## GaNb2C MAX phase (P63/mmc)
r²SCAN results
magnetic moment: 0.0 μB per atom

## In10CdCo5 (Pm)
r²SCAN+DMFT at 600 K with a fixed double counting, paramagnetic, with an assumed rate for phonons results
remark: with mostly assumed scattering
DMFT resistivity at 600 K: 163 uOhm cm

## rock-salt PbTe (Fm-3m)
r²SCAN+rVV10 results
volume per atom: 34 Å³ per atom
expt.: volume = 33.61 Å³/atom (298 K, diffraction)

## Ni2In-type CoMnSi (P63/mmc)
r²SCAN results
ΔE_f: -0.4 eV/atom

## VPbTl2O4 (P21/m)
r²SCAN+U results
bulk modulus K: 28 GPa

## Bi2Ni2TiMg (I-42d), temperature: 300
r²SCAN results
largest principal value of the r2SCAN BTE lattice thermal conductivity tensor at room temperature: 6.98 W/m·K
Tr(κ_L)/3 of the isotopically pure material at room temperature (BTE, r2SCAN functional): 6.90 W/m·K
four-phonon scattering fraction for heat-carrying modes at room temperature from the Boltzmann transport equation with r2SCAN: 5.0 %
phonon mean-free-path at a normalised accumulated thermal conductivity of 0.5 at room temperature (Peierls–Boltzmann equation, r²SCAN): 61.7 nm
lattice contribution to the thermal conductivity along a at room temperature (Boltzmann transport, r2SCAN functional): 6.98 W/m·K
lattice thermal conductivity along the b axis at room temperature (BTE, r2SCAN): 6.98 W/m·K

## Ga2Zn4As3I5 (Pmm2)
r²SCAN results
lightest principal electron mass: 0.09 m0
largest principal value of the conduction-band effective mass tensor: 0.28 m0
energy separation to the next conduction band at the CBM: 0.88 eV
minimum interband spacing to the next-higher band over near-edge electron states: 0.77 eV
splitting between the spin-up and spin-down conduction band minima: 0.00 eV
lowest hole effective mass in any crystal direction: 0.10 m0

## Mg5SiAs2 (R-3m), (10-14) surface
r²SCAN results
E_surf: 0.6 J/m2

## BeCo3Si4 (C2/m)
PBEsol results
bulk modulus K: 195 GPa

## LiAlSi7As2 (C2/m)
r²SCAN results
ΔE_f: -0.2 eV/atom

## MnBiPbO4 (Pc)
Boltzmann equation in r²SCAN+U results
proportion of κ_lat due to intermode phonon tunnelling at room temperature (Boltzmann transport, r²SCAN+U): 51.42 %
r2SCAN+U BTE mode-averaged phonon linewidth normalized by frequency at room temperature: 7.22 %

## ScSbSe2S (I4/m), carriers: electrons
HSE06 results
smallest HSE06 direct gap between the first and second conduction bands near the band edge (up to 5 eV): 0.04 eV
limited conduction-band DOS effective mass from HSE06: 0.92 m0

## LiSi3B2 (Cm), spin-orbit: if heavy
r²SCAN with the coupling to phonons results
r2SCAN electronic specific heat coefficient γ, including any spin-orbit correction: 6.73 mJ/(mol K²)

## MgK2GeO4 (Pca21)
HSE06 results
ΔE_f: -2.1 eV/atom

## AlDyO3 (Pnma)
HSE06 results
remark: 4f levels left out
calculated E_g^dir: 7.45 eV

## TiW3P4 (P-6m2)
r²SCAN results
bulk modulus K: 223 GPa

## Hf5Si3 (I4/mcm)
r²SCAN results
energy relative to competing phases: 79 meV atom⁻¹

## MoSI (F-43m), temperature: 900, bands: hse06, carriers: electrons, doping: 19
r²SCAN's bands fitted to HSE06's (with spin-orbit coupling) results
E_g used (HSE06+SOC): 1.65 eV

## In7BiSb2Te6 (C2), wavelength: 850, thickness: 800, diameter: 10, bias: 2.8, gap: HSE06, bands: hse06
a photodiode's simulation (drift-diffusion, with HSE06's gap and carriers and r²SCAN's spectrum) results
quantum efficiency η at λ = 850 nm: 99 %
saturation photocurrent density: 18037.8 A/cm²

## AgZnScTe3 (R3m)
TASK results
calculated offset of the lowest direct gap above the band gap from the TASK meta-GGA: 0.32 eV

## Ca4Sb2S (I-42d), (100) surface, another cut
r²SCAN+rVV10 results
E_surf: 0.7 J/m2

## Sn2Ir3Sb (P-62m)
r²SCAN results
bulk modulus K: 166 GPa

## Ti4Ge2N7 (R3m)
r²SCAN results
ΔE_f: -1.0 eV/atom

## Sc2CO (R-3m)
r²SCAN results
volume per atom: 12 Å³ per atom

## Mg3P2 (P-3m1)
r²SCAN with independent particles and G0W0's gap, at long wavelengths results
IPA birefringence Δn(0) in the static limit: 0.095
n(0) (IPA): 2.76

## SnZrO4 (P-421m)
r²SCAN results
mass density: 6.06 g cm⁻³
cohesive energy of the solid: 6.13 eV/atom

## Zr2TeO6 (P21/c)
r²SCAN+D4 results
remark: without LO-TO splitting
top zone-centre optical mode: 800 cm-1

## Fr2Rb2Se (R-3m)
r²SCAN results
mass density: 3.29 g cm⁻³
density of states at the Fermi energy: 0.495 per eV per atom

## RhIrP2Te2 (P21), temperature: 300
Boltzmann equation in PET-MAD, on a structure that the potential relaxed and DFT didn't results
average κ_L at room temperature (MLIP, BTE): 24.56 W/m·K
MLIP-BTE lattice thermal conductivity κ_L in the best-conducting direction at room temperature: 26.97 W/m·K
κ_L along the lowest-κ direction at room temperature (MLIP, BTE): 22.01 W/m·K
max/min LTC anisotropy at room temperature (MLIP-BTE): 1.22
isotopically pure mean κ_L at room temperature (MLIP, BTE): 25.88 W/m·K
mode-averaged relative phonon linewidth ⟨Γ/ω⟩ (MLFF + BTE, 300 K): 0.26 %

## CuAlSeS (I212121)
r²SCAN results
largest principal value of the r2SCAN BTE lattice thermal conductivity tensor at room temperature: 5.19 W/m·K

## W2VSe2S2 (P-1)
r²SCAN+rVV10 results
ΔE_f: -0.7 eV/atom

## TaKO2 (P63/mmc), (0001) surface
r²SCAN results
ionization potential: 2.7 eV